BGaN2 [P-62m] was studied in r2SCAN+rVV10, where its hole effective mass (harmonic mean over directions) equals 1.178 m_e.

AlMn2Nb [Fm-3m] (+1% biaxial strain in the (001) plane) was studied in r2SCAN meta-GGA, where its electronic DOS in a window of about ±0.2 eV centered on the Fermi energy equals 0.585 states/eV per atom, its Fermi velocity averaged over the Fermi surface equals 3.251 10⁵ m/s, its spin polarisation of the electronic states near the Fermi level equals 23.72 % and its max. atomic spin moment ms equals 2.798 Bohr magnetons.

CoPtSi2 [Pm] was studied in GGA-PBEsol, where its shortest center-to-vertex distance in the Pt coordination polyhedron equals 2.391 Å and its d_max from Pt to its first coordination shell equals 2.944 Å.

Hf5N6Nb [C2/m] (-1.5% biaxial strain in the (001) plane) was studied in GGA-PBE, where its V/N equals 11 A^3/atom.

Within GFN1-xTB (tight binding), GeN8Si5 [R-3m] is found to have an elastic stiffness coefficient c33 of 484.6 GPa and an elastic stiffness coefficient c44 of 161.3 GPa.

Within PBE+D3(BJ), C [Fd-3m] (remark: without LO-TO splitting) is found to have a highest-frequency Γ mode without LO–TO splitting of 1306 cm^-1. In experiments on C (Fd-3m), the highest zone-centre phonon is 1332 cm⁻¹ (diamond, single crystal, T2g, Raman).

Cd4Hg2SeS5 [P3m1] (+4.5% biaxial strain in the (11-20) plane, other dimensions held) was studied in GGA-PBE, where its calculated VBM–CBM gap equals 0.0 eV.

wurtzite aluminum antimonide (-1.5% biaxial strain in the (0001) plane) was studied in GGA-PBEsol (remark: without LO-TO splitting), where its highest-frequency Γ mode without LO–TO splitting equals 325 cm^-1. Experiment gives unstrained AlSb (F-43m) a highest zone-centre phonon of 319 cm⁻¹ (infrared reststrahlen reflectivity).